DFT results

Formula	Symmetry	System	Functional	Remark	Result	lab value
1T-tin diselenide	P-3m1, trigonal	-	PET-MAD (a learned potential that was trained on r2SCAN), at its own relaxed structure and not DFT's	-	formation energy -0.41 eV atom⁻¹	formation enthalpy -124.7 kJ/mol (298 K)
wurtzite GaN	P63mc	-	r2SCAN	-	cohesive energy 4.44 eV atom⁻¹	cohesive energy 4.56 eV per atom
rock-salt lithium chloride	-	r2SCAN-D4 optimized structure	r2SCAN	of the electrons alone, at long wavelengths	refraction index 1.69; optical anisotropy Δn 0.000	refractive index 1.662 (at 589.3 nm, immersion method)
C15 NdIr2	-	-	optB88-vdW	-	a-axis length 7.694 angstrom	a = 7.605 Å (diffraction)